Within LDA, Fe6La3Si2Ge [No. 12] (remark: doubtful: it includes the strain energy of another functional's geometry) is found to have an enthalpy of formation of -0.24 eV per atom. Al3CuIrMo3 [No. 156] was studied in PET-OMAD-S (machine-learned potential), where its enthalpy of formation equals -0.08 eV per atom. zinc-blende magnesium selenide (-1.2% biaxial strain in the (111) plane) was studied in TM, where its atomic volume equals 25.6 A^3/atom. GaIn4Sb5 [No. 160] was studied in PBEsol, where its calculated band-gap energy equals 0.00 eV. Measurements on Ga0.2In0.8Sb (alloy, F-43m) find a band gap of 0.23 eV (polycrystal, 300 K, electrical and optical). Within r2SCAN, CdMgSi2SbAs3 [No. 1] is found to have an atomic volume of 25.2 A^3/atom. Within PBEsol, Ga2Al2YSr [No. 44] (remark: doubtful: two programs disagree under PBEsol) is found to have an alloy formation enthalpy from the F-43m parent compounds SrYAl4 and SrYGa4 of -11.40 meV atom⁻¹. Within r2SCAN0, HgAg2GeS3Te [No. 8] (+3% biaxial strain in the (001) plane) (remark: doubtful) is found to have a calculated band-gap energy of 1.63 eV. Within PET-OMat-S (machine-learned potential), dimanganese arsenide [No. 129] (+3% uniaxial strain along [100]) (remark: without LO-TO splitting) is found to have a top zone-centre optical mode of 303 cm^-1. Within EAM (force field), TaW2Mo [Pm] is found to have an atomic volume of 16.3 A^3/atom. ScBi3S3Te3 [No. 6] was studied in r2SCAN+D3(BJ)-ATM (remark: doubtful), where its CBM effective mass equals 0.31 m_e. Pb2ZnS3 [C2/m] was studied in PBEsol, where its isotropic shear modulus μ (Hill approximation) equals 20.00 GPa, its E_VRH equals 52.75 GPa, its Hill-averaged Poisson ratio equals 0.319, its longitudinal acoustic velocity (polycrystalline average) equals 3.268 km/s and its transverse sound velocity vt of the polycrystalline aggregate equals 1.686 km/s. aluminum arsenide was studied in SCAN, where its atomic volume equals 22.8 A^3/atom. As measured, it has a volume of 22.67 Å³/atom (diffraction). ZnNi2Au [No. 119] (on the lattice of AuCu2Zn) was studied in r2SCAN (remark: without LO-TO splitting), where its top zone-centre optical mode equals 190 cm^-1. Within MACE-MPA-0 (machine-learned potential), ZrHfNbN3 [P3m1] is found to have a second-order elastic constant C44 of 150.3 GPa, a Hill-averaged Poisson ratio of 0.318, a longitudinal acoustic velocity (polycrystalline average) of 6.665 km/s, a transverse sound velocity vt of the polycrystalline aggregate of 3.445 km/s and a θD from the mean sound velocity of 506.7 K. ZnHg3S2Te2 [No. 25] was studied in BEEF-vdW, where its atomic volume equals 30.7 A^3/atom. Within PBEsol, TaZnGaGe [I-4m2] is found to have an in-plane ρλ product of 14.02 10⁻¹⁶ Ω m², a c-axis resistivity–mean free path product of 24.05 10⁻¹⁶ Ω m², a Hill-averaged Poisson ratio of 0.272, a longitudinal acoustic velocity (polycrystalline average) of 4.816 km/s, a transverse sound velocity vt of the polycrystalline aggregate of 2.694 km/s and a θD from the mean sound velocity of 359.5 K. PtV2Ti2 [No. 139] was studied in HSE06, where its atomic volume equals 14.6 A^3/atom. Within PBEsol, Li2NaP [No. 225] (remark: without LO-TO splitting) is found to have a top zone-centre optical mode of 350 cm^-1. Within PBEsol, magnesium orthosilicate [No. 164] (+2.4% uniaxial strain along [1-100], other dimensions held) is found to have an energy relative to the unstrained structure of 3.064 meV atom⁻¹ and a longitudinal stress in uniaxial tension (+) or compression (−) of 3.743 GPa. SrAuZn [Imma] was studied in PET-OMat-S (machine-learned potential) (remark: without LO-TO splitting), where its top zone-centre optical mode equals 137 cm^-1. rutile tin dioxide [No. 136] (-4.5% uniaxial strain along [110], other dimensions held) was studied in PBEsol, where its energy relative to the unstrained structure equals 34.46 meV atom⁻¹ and its longitudinal stress in uniaxial tension (+) or compression (−) equals -20.73 GPa. Within BEEF-vdW, VMoS2Se2 [No. 156] is found to have an enthalpy of formation of -0.78 eV per atom. NiGeN2 [No. 194] was studied in r2SCAN, where its atomic volume equals 10.3 A^3/atom. Within PBEsol, Si7C [No. 38] (-1% biaxial strain in the (010) plane) is found to have a DOS within ~0.2 eV of EF of 0.124 states/eV per atom, an energy relative to the unstrained structure of 2.048 meV atom⁻¹ and a mean in-plane stress σ∥ (positive = tensile) of -1.903 GPa.